## YRe2SiC [Cmcm]
r2SCAN meta-GGA results
V/N: 16 Å^3/atom

## Th3Ge2 (100) [P4/mbm]
r2SCAN meta-GGA results
E_surf: 1.3 J/m2

## Cu2CdSnSe2S2 [C2]
r2SCAN+rVV10 results
bulk elastic modulus: 69 GPa

## SrCo2F6 [P-31m]
r2SCAN+rVV10 results
enthalpy of formation: -2.9 eV/atom

## Zr10Ga3Sb3 [P-62m], (10-10) surface
r2SCAN meta-GGA results
E_ads(H) from r2SCAN: -1.045 eV

## LiZnAsO4 [I-4]
HSE06 hybrid DFT results
calculated minimum vertical gap between the valence and conduction bands: 5.51 eV
calculated band-gap energy (incl. SOC): 5.23 eV

## LaP2 [Cc]
r2SCAN meta-GGA results
shear modulus G: 43 GPa
Young's modulus: 106 GPa

## Pt2Bi3 [P6_3/mmc]
r2SCAN meta-GGA results
shear modulus G: 22 GPa
Young's modulus: 63 GPa

## Li2BaBi2 [P4/nmm]
r2SCAN meta-GGA results
magnetic moment per atom: 0.0 Bohr magnetons per atom

## Ti4TaC4 [I4/m], Co at an interstitial site
r2SCAN meta-GGA results
binding energy of an extra cobalt atom to the host lattice: -2.58 eV
relaxation volume Ω_rel of an interstitial cobalt atom: 9.3 Å³
change in total magnetic moment of the cell on adding one Co atom: 0.00 μ_B

## quaternary Heusler MnCoNiSn [F-43m]
r2SCAN meta-GGA results
maximum local moment m_max: 3.79 μ_B
μ_0M: 1.26 T
absolute DOS spin polarization at E_F: 40 %
lowest energy among non-FM spin configurations, referenced to FM: 103 meV per magnetic atom
measured: saturation moment per atom 1.2 μB (5 K, magnetisation isotherm to 50 kOe)

## ordered Bi2Te1.5S1.5 [R3m]
HSE06 with spin-orbit coupling results
HSE06 band gap including spin-orbit coupling: 0.00 eV
measured: Bi2Te1.5S1.5 (alloy, R-3m): band gap 0.2 eV (ARPES at 10-80 K)

## LiZr15Nb3C15 [C2/m], no spin
r2SCAN meta-GGA results
volumetric mass density: 6.56 g cm⁻³
cohesive energy: 7.23 eV/atom
density of states at the Fermi level: 0.353 per eV per atom

## AlB2-type MoB2
r2SCAN meta-GGA results
shear modulus G: 172 GPa
Young's modulus: 437 GPa
measured: MoB2 (phase not stated): Young's modulus 569 GPa

## PdSn3 [Cmce]
r2SCAN meta-GGA results
enthalpy of formation: -0.2 eV/atom

## ZrTi2O6 [P1]
HSE06 hybrid DFT results
calculated E_g: 4.4 eV

## CuCrP2Se6 [P2_1/c]
r2SCAN+rVV10 results
volumetric mass density: 4.71 g cm⁻³
formation energy with respect to competing phases: -21 meV/atom
cohesive energy: 3.46 eV/atom

## AgCuHgSnSe4 [I-4], C at an interstitial site
the study of a defect (r2SCAN, against HSE06's band edges) results
defect formation energy E_f (E_F at midgap, most favorable chemical potentials): 3.71 eV
formation energy of the interstitial with the Fermi level at midgap, referenced to the pure element: 3.71 eV

## Mg2CuZn (331) [Fm-3m]
r2SCAN meta-GGA results
remark: on (331), C next to Mg, H to Cu and Mg
r2SCAN activation energy for CH4 dissociation from the gas phase: 1.44 eV
r2SCAN transition-state energy for CH4 dissociation: 1.44 eV

## pyrochlore Y2Ge2O7 [Fd-3m]
r2SCAN+rVV10 results
volumetric mass density: 5.97 g cm⁻³
formation energy with respect to competing phases: -60 meV/atom
cohesive energy: 6.27 eV/atom

## Ba3GeO5 [I4/mcm], temperature: 300
PET-OMAD, anharmonic (SCPH), on a structure that the potential relaxed and DFT didn't results
lowest static mode wavenumber in the superlattice at 300 K from SCPH using a machine-learned force field: -45 cm-1
static frequency of the softest cell-doubling mode at 300 K (SCPH, machine-learned potential): -45 cm-1
anharmonicity measure σ including zero-point motion at 300 K from SCPH with a machine-learned potential: 0.26
SCPH stabilisation temperature with a machine-learned force field: 1240 K
σ^A (300 K, SCPH, MLIP, no zero-point motion): 0.26

## InAsSe3 [Cmc2_1], S at an interstitial site
the study of a defect (r2SCAN+rVV10, against HSE06's band edges) results
defect formation energy E_f (E_F at midgap, most favorable chemical potentials): 1.16 eV
formation energy of the interstitial with the Fermi level at midgap, referenced to the pure element: 1.00 eV

## cubic In2Ge2O7
r2SCAN's bands and phonons, by Fröhlich's formula results
Fröhlich α (electron or hole, whichever is larger) with r2SCAN phonons: 5.3

## luzonite-type In0.25Ga0.75N
TASK results
calculated difference between the minimum direct gap and the fundamental gap with the TASK functional: 0.00 eV

## Pt13B2 [P-1]
DFT-LDA results
enthalpy of formation: 0.0 eV/atom

## Y7Pd8AuBi8 [F-43m]
HSE06 hybrid DFT results
calculated E_g: 0.0 eV

## PtGaO4 [I4_1md]
HSE06 hybrid DFT results
remark: without spin-orbit coupling
minimum vertical separation between the two lowest conduction bands near the CBM (HSE06, up to 5 eV): 0.69 eV

## CaTaO4 [P-1]
r2SCAN+rVV10 results
enthalpy of formation: -3.0 eV/atom

## Y5Cu2 [C2/c]
r2SCAN meta-GGA results
volumetric mass density: 5.08 g cm⁻³
formation energy with respect to competing phases: 18 meV/atom
cohesive energy: 4.19 eV/atom
density of states at the Fermi level: 0.86 per eV per atom

## Mg31ZrC48 [Cm]
r2SCAN meta-GGA results
enthalpy of formation: 0.1 eV/atom

## AgCuInAlTe4 [I-4]
the study of doping limits (r2SCAN, against HSE06's band edges) results
CBM energy minus n-type Fermi-level pinning energy: 0.50 eV
p-type Fermi-level pinning energy above the valence-band maximum: -0.14 eV

## KCaBr3 [Pnma]
an optimally tuned hybrid (PBE-based) results
tuned short-range Fock exchange fraction α: 51.9 %
mean-square spread of the Wannier orbital chosen for optimal tuning: 1.73 Å²